[DFT-r2SCAN] C15 MgZn2 [Fd-3m]: volume = 16 Å³/atom; vs observed: MgZn2 (P63/mmc): volume 16.23 Å³/atom (diffraction)
[DFT-PBEsol] CuPt-ordered In₂AsSb [R3m]: volume = 31 Å³/atom
[PET-OMAD-S (machine-learned potential)] GePb₃ [P-4m2]: volume = 36 Å³/atom
[PET-OMat-S (machine-learned potential)] platinum nickel germanide PtNiGe [Pm], +0.8% biaxial strain in the (010) plane: volume = 14 Å³/atom